Simulation summary

formula; symmetry; system; functional; remark; result; observed
trigonal TaSiC2; P3m1, trigonal; -; DFT (LDA); doubtful; density of states within about 0.4 eV of the Fermi level 0.412 states/eV per atom; -
monoclinic CdBiO2Cl; P2_1/m, monoclinic; two-dimensional (2D) nanosheet, thickness 1 layer; PBE+D3(BJ); -; calculated smallest direct gap 3.213 eV; -
tetragonal CoAgAl2(110) surface; P4/mmm, tetragonal; slab thickness = 4.0 Å; PET-OMat-S (machine-learned potential); -; surface energy 1.4 J/m²; -
ZrO2; Pca21; neutral O vacancy (3-fold site), 24-atom cell, Zr-rich; DFT (r2SCAN); -; formation energy 1.0 eV; -
tetragonal Ta2NbC3; I4/mmm, tetragonal; -; DFT-PBEsol; -; density of states within about 0.4 eV of the Fermi level 0.307 states/eV per atom; -
monoclinic AlPO4 (aluminum phosphate); P2_1, monoclinic; (001) face, slab thickness = 9.0 Å; vdW-DF-cx; -; calculated band gap 3.8 eV; bulk AlPO4 (phase not stated): optical gap = 8.1 eV
tetragonal LaMnAs; P4/nmm, tetragonal; -; DFT-PBEsol; -; "density of states within about 0.2 eV of the Fermi level 0.708 states/eV per atom; spin polarisation near the Fermi level -76.64 %; shear modulus (Hill average) 26.69 GPa; Young's modulus (Hill average) 69.01 GPa; elastic constant C11 148.1 GPa; elastic constant C12 54.26 GPa"; -
orthorhombic Ge3Si3N8; Imm2, orthorhombic; S_N (site 4 of 4), 1-in-16 replacement; DFT (r2SCAN); doubtful; substitution energy 4.4 eV; -
cubic cadmium sulfide(110) surface; F-43m, cubic; slab thickness = 8.4 Å; rSCAN; -; electron affinity 4.3 eV; CdS (P63mc): electron affinity = 4.5 eV (n-type)
Cd3Hg3STe5; Cm; neutral Te-on-Hg antisite (site 1 of 3), 36-atom cell; DFT (r2SCAN); -; "mean outward shift of the defect site's first shell of neighbours 0.152 Å; largest shift of a host atom 0.591 Å"; -
monoclinic MnPd4Zn; P2_1/m, monoclinic; -; DFT (r2SCAN); not the ground state; net magnetic moment 0.8 μB per atom; -
4H hexagonal silver(0001) surface; -; slab thickness = 16.4 Å; DFT (r2SCAN); -; surface energy 0.9 J/m²; Ag (Fm-3m): mean surface energy = 1.12 J/m² (solid at melting point)
monoclinic Cs3KSe6; Cm, monoclinic; -; DFT-PBE; -; "hole mass (harmonic mean over directions) 2.229 m_e; shear modulus (Hill average) 5.56 GPa; Young's modulus (Hill average) 13.96 GPa; highest zone-centre vibration of the computed cell 238.4 cm⁻¹; energy of mixing from Cs2Se3 and K2Se3 in the Cmc21 structure 13.00 meV/atom; Poisson's ratio (Hill average) 0.256"; -
Al4PAsSb2; P1; neutral Sb vacancy (site 2 of 2), 32-atom cell; DFT (r2SCAN); doubtful: the moment doesn't fit the electron count, so bands are partly filled on this k-mesh; "net spin moment of the cell 0.666 μB; largest spin moment on one atom 0.053 μB"; -
orthorhombic Ga2AlN3(010) surface; Imm2, orthorhombic; slab thickness = 4.8 Å; DFT-PBE; -; "mean distance to the nearest neighbour 1.871 Å; distance between the film's outermost nuclei 3.166 Å; shortest distance between two atoms 1.856 Å"; -
orthorhombic Ga3P2As(110) surface; Cmc2_1, orthorhombic; slab thickness = 3.8 Å; HSE06@PBE; -; electron affinity 3.3 eV; -
SnSi3C4; P-43m; neutral Sn vacancy, 64-atom cell, from the pure elements; r²SCAN+D3(BJ); -; formation energy 5.3 eV; -
layered hexagonal aluminum nitride; -; -; DFT-PBE; -; "lattice constant a 3.312 Å; lattice constant c 4.188 Å"; -
monoclinic SnSSe; P2_1/m, monoclinic; two-dimensional (2D) nanosheet, 2-layer slab; PBE+rVV10L; -; ionization potential 6.1 eV; -
Ta2B; Pbcn; (001) surface, 11.3 Å film; DFT-PBE; -; density of states within about 0.2 eV of the Fermi level 0.575 states/eV per atom; -
AuSbTe2; R3m; (11-20) surface, 4.1 Å film; DFT-PBE; -; electron affinity 3.9 eV; -
monoclinic MgZn3O4; Cm, monoclinic; Sn_Zn (site 3 of 3), 1-in-18 replacement; HSE06@PBE; -; "calculated widest gap near the Fermi level 2.091 eV; calculated gap between filled and empty levels 1.204 eV"; MgZn3O4 (alloy, P63mc): band gap = 3.83 eV (film, optical absorption)
cubic ZnO (zinc oxide); F-43m, cubic; neutral O_i, zinc-rich, 32 atoms/cell; DFT-PBEsol; -; formation energy 4.9 eV; -
monoclinic TaGeSi; Cm, monoclinic; -; DFT (LDA); doubtful: it includes the strain energy of another functional's geometry; formation energy -0.4 eV per atom; -
chalcopyrite magnesium silicon arsenide(110) surface; I-42d, tetragonal; slab thickness = 10.5 Å; DFT-PBE; -; electron affinity 4.2 eV; -
Fe2PtPd; Pmmm; -; PET-OMat-S (machine-learned potential); -; volume 13 Å³ per atom; -
InBiSb4Se6Te3; -; two-dimensional (2D) nanosheet; PBE+D3(BJ); doubtful; ionization potential 5.4 eV; -
monoclinic Hf2ZrTiS8; P2/m, monoclinic; two-dimensional (2D) nanosheet, 3-layer slab; PBE+D3(BJ); -; electron affinity 5.6 eV; -
trigonal MoSi2C3; P3m1, trigonal; Sb_Si (site 1 of 2), 12.5% Sb-doped; DFT-PBE; -; "lattice constant a 3.140 Å; lattice constant c 8.224 Å; mean distance from the doped site to its 4 nearest neighbours 2.104 Å; change in volume per atom 3.470 %"; -
CrB-type YGe; -; -; DFT-PBE; -; volume 23 Å³ per atom; -
hexagonal PbS (lead sulfide); P6_3mc, hexagonal; (11-20) face, slab thickness = 6.2 Å; PET-OMat-S (machine-learned potential); -; surface energy 0.4 J/m²; -
Cu6AlSn; Pmm2; -; r²SCAN+rVV10; doubtful: it includes the strain energy of another functional's geometry; formation energy -0.1 eV per atom; -